Simulation summary

We ran LAK on hexagonal MoPBr (space group P-6m2) and found that its density of states within about 0.2 eV of the Fermi level is 1.101 states/eV per atom. We ran PW91 on monoclinic CdPb5Te6 (space group C2/m) (+4.5% strain applied along the [010] axis) and found that its energy relative to the unstrained cell is 8.941 meV/atom and its uniaxial stress, positive in tension is 1.856 GPa. We ran GGA-PBE on Y3InN4 (space group I4/mmm) (remark: doubtful: it includes the strain energy of another functional's geometry) and found that its formation energy is -1.43 eV per atom. When a sheet of In2Te3 (-1% biaxial strain in its plane) is calculated with SevenNet-l3i5 (machine-learned potential), the energy relative to the unstrained cell is 1.063 meV/atom and the mean in-plane stress, positive in tension is -0.539 N/m. When cubic Zn3S4 (space group Fd-3m) is calculated with PET-OMat-S (machine-learned potential), the volume is 19.0 Å³ per atom. We ran GGA-PBE on hexagonal Pt9Fe (space group P-6m2) and found that its volume is 15.4 Å³ per atom. When AlInGa2S6 (space group R3) (+1.5% uniaxial strain along [11-20]) is calculated with PBE+D3, the volume is 19.3 Å³ per atom. When LiMnO2 (space group Fddd) (-0.75% biaxial strain in the (001) plane) is calculated with GGA-PBEsol, the hole mass (harmonic mean over directions) is 2.145 m_e, the largest spin moment on one atom is 3.419 μB, the energy relative to the unstrained cell is 0.981 meV/atom and the mean in-plane stress, positive in tension is -2.150 GPa. Measurements on unstrained LiMnO2 (Pmmn) find an ordered moment of 3.69 μB (for Mn, 11 K, neutron powder diffraction). When tetragonal TiHfO4 (space group I-4m2) is calculated with PBEsol0, the theoretical smallest direct gap is 4.780 eV. We ran RPBE on TiMo2ReS8 (space group P3m1) (+3% biaxial strain in the (0001) plane) and found that its largest spin moment on one atom is 0.041 μB. When a sheet of MoSeTe is calculated with DFT-LDA (remark: doubtful), the ionization potential is 4.44 eV. We ran GGA-PBEsol on As2FeAlSe6 (space group R3m) and found that its formation energy is -0.08 eV per atom. We ran GGA-PBE on cubic ReO3 (space group Pm-3m) (+2% strain applied along the [001] axis) and found that its mean Fermi velocity is 8.369 10⁵ m/s, its energy relative to the unstrained cell is 9.721 meV/atom and its uniaxial stress, positive in tension is 11.19 GPa. We ran r²SCAN on monoclinic Ni3PdSiGe3 (space group Pm) and found that its volume is 13.7 Å³ per atom. When orthorhombic Zr2Mg3O7 (space group Cmc2_1) is calculated with HSEsol, the theoretical band gap is 5.99 eV. We ran PBE+D3(BJ) on trigonal Ga3InSe4 (space group P3m1) ((0001) biaxial strain, ε = +1%) and found that its theoretical smallest direct gap is 0.348 eV. When trigonal Nb2C (space group P-3m1) (P = 6 GPa) is calculated with LAK, the density of states within about 0.2 eV of the Fermi level is 0.281 states/eV per atom and the mean Fermi velocity is 3.729 10⁵ m/s. We ran GGA-PBE on cubic PdFe3N (space group Pm-3m) (biaxially strained by +2.4% in the (001) plane, cell otherwise fixed) and found that its mean distance to the nearest neighbour is 2.114 Å, its shortest distance from N to its first shell of neighbours is 1.929 Å and its longest distance from N to its first shell of neighbours is 1.975 Å. We ran GGA-PBE on hexagonal RuLiN (space group P6_3mc) (remark: doubtful) and found that its mean electronic relative permittivity is 21.69 and its long-wavelength refractive index (mean over directions) is 4.657. We ran mBJ on rhombohedral Zn5Mg2O7 (space group R3m) and found that its hole mass (harmonic mean over directions) is 1.402 m_e. We ran r²SCAN on B11 AgZr (space group P4/nmm) ((100) biaxial strain, ε = -1%) and found that its theoretical band gap is 0.00 eV. When hexagonal Pb3NiHo5 (space group P6_3/mcm) is calculated with GGA-PBE, the volume is 26.7 Å³ per atom. When cubic FeSnSr2O6 (space group Fm-3m) is calculated with GGA-PBEsol, the formation energy is -2.15 eV per atom. When tetragonal ZnLiPS4 (space group I-4) ((001) biaxial strain, ε = -3%) is calculated with GGA-PBEsol, the energy relative to the unstrained cell is 3.796 meV/atom and the mean in-plane stress, positive in tension is -0.926 GPa. We ran PET-OMat-S (machine-learned potential) on trigonal NiMnP2 (space group P-3m1) and found that its shear modulus (Hill average) is 75.54 GPa, its Young's modulus (Hill average) is 193.7 GPa, its elastic constant C11 is 244.5 GPa, its elastic constant C12 is 170.3 GPa, its elastic constant C13 is 53.34 GPa and its elastic constant C33 is 294.5 GPa. When rhombohedral GeInSbS4 (space group R3m) is calculated with r2SCAN+rVV10, the volume is 22.8 Å³ per atom. We ran PBE+D3(BJ) on trigonal SnVSe4 (space group P3m1) and found that its formation energy is -0.43 eV per atom. When Y4Se3 (space group R-3m) is calculated with r²SCAN, the bulk modulus is 71 GPa. We ran SevenNet-0 (machine-learned potential) on hexagonal Zr3O (space group P6_322) and found that its energy relative to the R-3c structure is -8.12 meV/atom. When TiN is calculated with GFN1-xTB (tight binding), the longitudinal speed of sound in a polycrystal is 8.157 km/s, the transverse speed of sound in a polycrystal is 4.282 km/s and the elastic Debye temperature is 681.1 K. When it is measured, the longitudinal speed of sound is 9.4 km/s (Brillouin scattering), the transverse speed of sound is 5.72 km/s (Brillouin scattering) and the Debye temperature is 636 K (B1, calorimetric, computed per mole of metal atoms, not per mole of all atoms, low-temperature specific heat). We ran GGA-PBE on monoclinic NiCo3Si8 (space group C2/m) ((100) biaxial strain, ε = +1.6%) and found that its density of states within about 0.4 eV of the Fermi level is 0.291 states/eV per atom and its mean in-plane stress, positive in tension is 4.948 GPa. When antifluorite Li2Te (+0.75% strain applied along the [001] axis) is calculated with GGA-PBE, the energy relative to the unstrained cell is 0.127 meV/atom and the uniaxial stress, positive in tension is 0.294 GPa.